Compound & Space group & measured & Functional & Volume [Å³/atom] \\
\hline
NaC10NF14 & P-1 & volume = 11.76 Å³/atom (100 K, diffraction) & r²SCAN+rVV10 & 11.2 \\